Crystal; Symmetry; System; Method; Remark; Result; observed
B2 MgLi; Pm-3m; -; LAK; -; "density of states within about 0.2 eV of the Fermi level 0.381 states/eV per atom; mean Fermi velocity 9.715 10⁵ m/s"; -
rock-salt chromium nitride; -; -; DFT-PBEsol; "not the ground state; doubtful"; density of states within about 0.2 eV of the Fermi level 1.159 states/eV per atom; -
fcc Fe; Fm-3m; -; DFT-PBE; "not the ground state; doubtful"; "density of states within about 0.2 eV of the Fermi level 1.474 states/eV per atom; elastic constant C11 341.9 GPa; elastic constant C12 153.0 GPa; Poisson's ratio (Hill average) 0.230; longitudinal speed of sound in a polycrystal 6.830 km/s"; "C11 = 154 GPa (fcc, 1428 K), C12 = 122 GPa (γ (fcc), single crystal, 1428 K, adiabatic, approximate); Fe (Im-3m): Poisson's ratio = 0.28 (welded), longitudinal speed of sound = 5.95 km/s (polycrystal, 295 K)"
Ge7C; P3m1; -; SCAN; doubtful; density of states within about 0.2 eV of the Fermi level 0.066 states/eV per atom; -
B2 ZnPd; Pm-3m; -; DFT (LDA); -; "density of states within about 0.2 eV of the Fermi level 0.397 states/eV per atom; mean Fermi velocity 6.989 10⁵ m/s"; -
InBSb2; R3m; -; WC; -; "density of states within about 0.2 eV of the Fermi level 0.215 states/eV per atom; mean Fermi velocity 4.587 10⁵ m/s"; -
CoAl4; Ccce; -; RPBE; -; density of states within about 0.2 eV of the Fermi level 0.671 states/eV per atom; -
InTe; Fm-3m; at 1 GPa; AM05; -; density of states within about 0.2 eV of the Fermi level 0.448 states/eV per atom; -
hcp cobalt; -; -; WC; doubtful; "density of states within about 0.2 eV of the Fermi level 0.817 states/eV per atom; spin polarisation near the Fermi level -54.61 %"; -
Sc2AlBi3; P-6m2; -; DFT-PBEsol; -; density of states within about 0.2 eV of the Fermi level 0.353 states/eV per atom; -
Au4In3Sn; Pmm2; -1.5% biaxial strain in the (010) plane; DFT-PBEsol; doubtful: the k-mesh, or the interpolation on it, may be too coarse; density of states within about 0.2 eV of the Fermi level 0.326 states/eV per atom; -
MoCo2; Fd-3m; +1.2% biaxial strain in the (001) plane; DFT-PBEsol; -; "density of states within about 0.2 eV of the Fermi level 1.653 states/eV per atom; spin polarisation near the Fermi level -23.83 %; largest spin moment on one atom 0.652 μB; mean in-plane stress, positive in tension 5.194 GPa"; -